{"compound": "triclinic TaNbO₅ (tantalum niobium oxide)", "space_group": "P1", "method": "DFT-PBEsol", "E_f [eV per atom]": -2.75}
{"compound": "trigonal In₄ScAlN₆ (indium scandium aluminum nitride)", "space_group": "P3m1", "method": "DFT-PBEsol", "remark": "doubtful", "E_f [eV per atom]": -0.47}
{"compound": "NbSe2", "space_group": "P63/mmc", "system": "sheet, 1 layer", "method": "PBE+D3(BJ)", "E_f [eV per atom]": -0.73}
{"compound": "rhombohedral RuCu₄Al₁₀ intermetallic", "space_group": "R3̄m", "method": "MACE-MPA-0 (machine-learned potential)", "E_f [eV per atom]": -0.22}
{"compound": "rhombohedral LiCdO₂ (lithium cadmium oxide)", "space_group": "R3̄m", "method": "MACE-MPA-0 (machine-learned potential)", "E_f [eV per atom]": -1.18}
{"compound": "trigonal In₂AlSb₂As", "space_group": "P3m1", "method": "DFT-PBEsol", "E_f [eV per atom]": -0.11}
{"compound": "In4AsSbP2", "space_group": "Amm2", "method": "PET-OMat-S+D3(BJ) (machine-learned potential)", "E_f [eV per atom]": -0.11}
{"compound": "ilmenite-type LiTaO3", "space_group": "R-3", "method": "DFT-PBE", "E_f [eV per atom]": -2.69, "measured": "LiTaO3 (rhombohedral, R3c): formation enthalpy -1416 kJ/mol (powder, 298 K, oxide melt solution calorimetry with thermochemical cycle)"}
{"compound": "orthorhombic PtPd₃Ge₄ (platinum palladium germanide)", "space_group": "Cmc2₁", "method": "LAK", "remark": "doubtful: it includes the strain energy of another functional's geometry", "E_f [eV per atom]": -0.33}
{"compound": "orthorhombic ZrTaW₂Si₈ (zirconium tantalum tungsten silicide)", "space_group": "C222", "method": "PET-OMAD-S (machine-learned potential)", "E_f [eV per atom]": -0.46}
{"compound": "monoclinic NiP₂SnSe₆", "space_group": "C2", "method": "rev-vdW-DF2", "E_f [eV per atom]": -0.14}
{"compound": "cubic trigermanium tetranitride", "space_group": "I4̄3d", "method": "DFT-PBE", "E_f [eV per atom]": 0.03, "measured": "Ge3N4 (phase not stated): formation enthalpy -61.9 kJ/mol (298 K)"}
{"compound": "TiTaCoAl3", "space_group": "Amm2", "method": "MACE-MPA-0 (machine-learned potential)", "E_f [eV per atom]": -0.30}
{"compound": "ZnO", "space_group": "P42/mnm", "method": "DFT-PBEsol", "E_f [eV per atom]": -1.44, "measured": "ZnO (zincite, P63mc): formation enthalpy -348.28 kJ/mol (298 K)"}
{"compound": "monoclinic In₂GaSe₂S", "space_group": "Cm", "method": "PBE+D3(BJ)", "E_f [eV per atom]": -0.52}
{"compound": "monoclinic InGa₂Al₃P₆ (indium gallium aluminum phosphide)", "space_group": "Cm", "method": "PW91", "remark": "doubtful: it includes the strain energy of another functional's geometry", "E_f [eV per atom]": -0.51}
{"compound": "NiCu6", "space_group": "C2/m", "method": "WC", "remark": "doubtful: it includes the strain energy of another functional's geometry", "E_f [eV per atom]": 0.01}
{"compound": "wurtzite mercury(II) sulfide", "method": "PET-MAD-S 1.6 (machine-learned potential)", "E_f [eV per atom]": -0.23, "measured": "HgS (phase not stated): formation enthalpy -58.2 kJ/mol, or -0.302 eV/atom (298 K)"}
{"compound": "orthorhombic Hf₃Nb₅N₈ (hafnium niobium nitride)", "space_group": "Amm2", "method": "SCAN", "remark": "doubtful: it includes the strain energy of another functional's geometry", "E_f [eV per atom]": -1.44}
{"compound": "α-argentic fluoride", "space_group": "Pbca", "system": "sheet, 1 layer", "method": "rev-vdW-DF2", "E_f [eV per atom]": -1.04}
{"compound": "monoclinic Ni₃PtGeSi₃", "space_group": "Pm", "method": "PET-OMat-S (machine-learned potential)", "E_f [eV per atom]": -0.47}
{"compound": "Mg₃Br₄Cl₂", "system": "sheet", "method": "PW91", "E_f [eV per atom]": -1.75}
{"compound": "Mg6Zn5In", "space_group": "Imm2", "method": "DFT (r2SCAN)", "E_f [eV per atom]": -0.01}
{"compound": "rhombohedral ScInAl₂O₆ (scandium indium aluminum oxide)", "space_group": "R3", "method": "WC", "E_f [eV per atom]": -2.81}
{"compound": "tetragonal barium silicide", "space_group": "I4₁/amd", "method": "DFT-PBEsol", "E_f [eV per atom]": -0.40, "measured": "BaSi2 (Pnma): formation enthalpy -140 kJ/mol (powder, Knudsen effusion vapour pressures)"}
{"compound": "BAl3P4", "space_group": "Cc", "method": "PET-OMat-S (machine-learned potential)", "E_f [eV per atom]": -0.43}
{"compound": "orthorhombic MgHf₂O₅ (magnesium hafnium oxide)", "space_group": "Cmcm", "method": "DFT (r2SCAN)", "E_f [eV per atom]": -3.67}
{"compound": "TaW2MoSe8", "space_group": "P3m1", "method": "DFT-PBEsol", "remark": "doubtful: it includes the strain energy of another functional's geometry", "E_f [eV per atom]": -0.67}
{"compound": "rhombohedral VTaC₂ (vanadium tantalum carbide)", "space_group": "R3̄m", "method": "DFT-PBE", "E_f [eV per atom]": -0.55}
{"compound": "In₆Ga₂Se₆TeS", "system": "sheet", "method": "optB86b-vdW", "remark": "doubtful: it includes the strain energy of another functional's geometry", "E_f [eV per atom]": -0.41}
{"compound": "orthorhombic CoNi₄Al₅ intermetallic", "space_group": "Cmmm", "method": "BLYP", "remark": "doubtful: it includes the strain energy of another functional's geometry", "E_f [eV per atom]": -0.61}
{"compound": "tetragonal CoAl₆ intermetallic", "space_group": "I4/mmm", "method": "optB88-vdW", "remark": "doubtful: it includes the strain energy of another functional's geometry", "E_f [eV per atom]": -0.16}